Simulation summary

At the DFT (r2SCAN) level, NaSrSnNbO6 in F-43m, #216 shows a bulk modulus of 180 GPa. At the r²SCAN+rVV10 level, the neutral V_Te defect in Ac2SnTe in I41/amd, #141 (in the tellurium-rich limit) shows a formation energy of 4.64 eV. At the DFT (r2SCAN) level, a (001) slab of ordered Sr0.5Ca0.5O in I41/amd, #141 shows a surface energy of 0.69 J/m². At the DFT (r2SCAN) level, Cs2Mo3O10 in C2/c, #15 shows a depth of the self-trapped hole's level of 2.21 eV, a hole self-trapping energy of 0.81 eV and a depth of the level of a hole self-trapped on O of 2.21 eV. At the DFT (r2SCAN) level, a (221) slab of Mn2FeGe3 in Cmmm, #65 shows a work function of 4.48 eV. According to HSEsol, SrCu2GeSe4 in Ama2, #40 has a calculated least direct gap of 1.93 eV, a calculated band gap with spin-orbit coupling of 1.80 eV, a density of 5.40 g/cm³ and an energy above competing phases of -13 meV/atom. In experiments on it, the density is 5.279 g/cm³ (orthorhombic, single crystal, from X-ray cell). At the RPBE level, hexagonal close-packed Lu (compare: elements) shows a band gap in RPBE of 0.00 eV. Experiment gives Lu (P63/mmc) a band gap of 0 eV (a metal, no gap). According to DFT (PBEsol), Mg7CrTa16O48 in Fmmm, #69 has a density of 7.88 g/cm³, an energy above competing phases of 11 meV/atom and a states at Fermi level of 0.13 per eV per atom. At the hybrid DFT (HSE06) level, Zn2Sn3O8 in P63mc, #186 shows a complexity factor of the electrons in HSE06 of 1, an electron mass in HSE06, in the lightest direction of 0.25 mₑ, an electron mass in HSE06, in the heaviest direction of 0.30 mₑ, a least vertical distance from the electrons' band to the next, near its edge, in HSE06 of 2.02 eV, an assured complexity factor of the electrons in HSE06 of 1 and an assured density-of-states mass of the electrons in HSE06 of 0.27 mₑ. According to DFT (r2SCAN), a (112) slab of BaPd2PbAs in I4/mmm, #139 has a work function of 3.56 eV. At the hybrid DFT (HSE06) level, Y2Ga3Al3(BO3)8 in P1, #1 shows a calculated band gap with spin-orbit coupling of 7.13 eV, a density of 4.20 g/cm³ and an energy above competing phases of 5 meV/atom. According to DFT (r2SCAN), a (0001) slab of Ag6ZnAl in P-6m2, #187 has an adsorption energy of H by r2SCAN of 0.05 eV, an adsorption energy of O by r2SCAN of -0.15 eV and an adsorption energy of H less that of O by r2SCAN of 0.20 eV. According to hybrid DFT (HSE06), Sr3MgIrO6 in R-3c, #167 has a calculated band gap of 1.37 eV. According to DFT (r2SCAN), a (010) slab of Y2AuTe in Cmcm, #63 has a surface energy of 0.28 J/m². According to r²SCAN+rVV10, MnRhBi2Sb in Cmmm, #65 has a barrier to sliding of 4.88 meV/Å² and a barrier to sliding, at the harder gap if there are two of 4.88 meV/Å². At the the study of a defect in HSE06 (with r²SCAN+rVV10's lattice and size correction) level, the W_Sn defect in Cd2SnSiAs4 in I-4, #82 shows a defect's donor level by HSE06, below the conduction-band bottom of 0.36 eV and a defect's deepest level by HSE06, from the nearer band edge of 0.36 eV. According to DFT (r2SCAN), MnFe2Ge3 in Cmmm has a volume of 14.7 Å³ per atom. According to DFT (r2SCAN), K2W2O7 in P21/c, #14 has a formation energy of -2.40 eV per atom. At the a hybrid's calculation of manganese's light (HSE06 ΔSCF on r²SCAN+U's structure, scaled to measurement) level, Tl2Zn3F8 in R-3m, #166 shows an energy of Mn²⁺'s emission of 1.977 eV. At the r²SCAN+rVV10 level, a (21-30) slab of wurtzite AlN shows a surface energy of 2.74 J/m². At the DFT (r2SCAN) level, a (10-10) slab of AuZn3 in P63/mmc, #194 shows a surface energy of 0.75 J/m². According to DFT (r2SCAN), a (31-1) slab of Zr2RhGe2 in C2/m, #12 has a work function of 4.16 eV. According to r²SCAN+rVV10, Sc3GeTe2 in Immm, #71 has a shear modulus of 46 GPa and a Young's modulus of 114 GPa. According to hybrid DFT (HSE06), hollandite-type MnO2 has a calculated band gap of 3.06 eV. Experimentally, it has a band gap of 1.3 eV (α).